First-principles data

- chalcopyrite BeSiP2: r²SCAN for the defects, against the other code's G0W0 band edges p-type limit of E_F − E_V(G0W0) 0.38 eV, n-type Fermi-level limit below the G₀W₀ conduction band edge -0.50 eV
- VW2B4 (#71): DFT-r2SCAN average volume per atom 9.3 Å3/atom
- CrVMoO7 (#2): r²SCAN+U O vacancy formation energy E_vac at the surface 3.83 eV
- Mn5Co3 (#123): DFT-r2SCAN formation enthalpy -0.14 eV per atom
- Rh3Sn (#221), no spin: DFT-r2SCAN theoretical E_g 0.00 eV
- ilmenite-type ZnMnO3, point defect V_O^{×}, O-rich: DFT-r2SCAN defect formation energy 3.78 eV
- TbRh2Ge2 (#139): DFT-r2SCAN average volume per atom 17.4 Å3/atom; vs observed: volume 17.43 Å³/atom (diffraction)
- PtAgBi2 (#164), pH: 7: a Pourbaix diagram (r²SCAN+rVV10, with tabulated energies of ions and oxides) energy above the Pourbaix hull at pH = 7 and E = 0.65 V 0.31 eV per atom, mole fraction of constituent elements other than O and H leached or evolved as gas at 0.65 V, pH 7 50 %, volume ratio of oxygen-containing solid products to the parent phase at pH 7 and 0.65 V 0.0
- Li7W5O16 (P-1), (112) surface, on: anion: r²SCAN+U H adsorption energy at an anion site -0.70 eV
- GdZnSn2 (P4/nmm): DFT-r2SCAN volumetric mass density 8.10 g/cm³, energy relative to the most stable decomposition products 23 meV atom⁻¹, cohesive energy of the solid 3.48 eV per atom, electronic density of states at the Fermi level N(E_F) 0.36 per eV per atom
- Sc4SeS4 (#8): r²SCAN+rVV10 G 53 GPa, Young's modulus E 130 GPa
- PbMgF4 (#36), (010) surface plane: band alignment in G0W0 (on r²SCAN's bands) G0W0 ionization potential of the most stable surface 10.05 eV, G0W0 electron affinity of the most stable surface 1.91 eV